DFT results

Task: estimate the DFT-PBEsol result for Cu3Au-type PdCu$_{3}$.
Answer: lattice constant a 3.654 Å
As measured, it has a = 3.662 Å (α', ordered Cu3Au type).

Q: What does hybrid DFT (HSE06) give for potassium wolframate (K$_{2}$WO$_{4}$) in C2/m?
A: The volume is 18.8 Å³ per atom.
In the lab, it shows a volume of 18.36 Å³/atom (diffraction).

Task: estimate the hybrid DFT (HSE06) result for RbAg$_{2}$SbS$_{4}$ in P3$_{2}$21.
Answer: formation energy -0.48 eV per atom

Q: What does PET-OMat, harmonic, on a structure that the potential relaxed and DFT didn't give for rock-salt europium monoselenide (remark: without LO-TO splitting)?
A: The highest zone-center phonon frequency is 129 cm⁻¹.
As measured, it has a zone-centre TO phonon of 130 cm⁻¹ (cubic, 4.2 K, Raman scattering).